- hexagonal RuOs3 (space group P6_3/mmc), pH: 7: a Pourbaix diagram (r2SCAN, with tabulated energies of ions and oxides) energy above the Pourbaix hull at pH = 7 and E = 1.23 V 3.27 eV atom⁻¹, dissolved plus gaseous atom fraction on an O- and H-free basis (pH = 7, E = 1.23 V) 75 %, volume of O-bearing solid corrosion products normalized to the volume of material consumed (pH 7, 1.23 V) 0.6
- monoclinic Cs2TiW2TeO12 (space group C2/m): HSE calculated minimum vertical gap between the valence and conduction bands 3.99 eV, volumetric mass density 6.24 g/cm³, E_hull (compound itself excluded from the hull) -4 meV per atom
- orthorhombic HfTa2Ir2CuInSn2 (space group Imm2): TASK calculated TASK lowest direct band gap minus fundamental band gap 0.22 eV
- orthorhombic KSCN (potassium sulfocyanide) (space group Pbcm): r²SCAN volume 20.9 A^3/atom; vs experiment: volume = 20.93 Å³/atom (diffraction)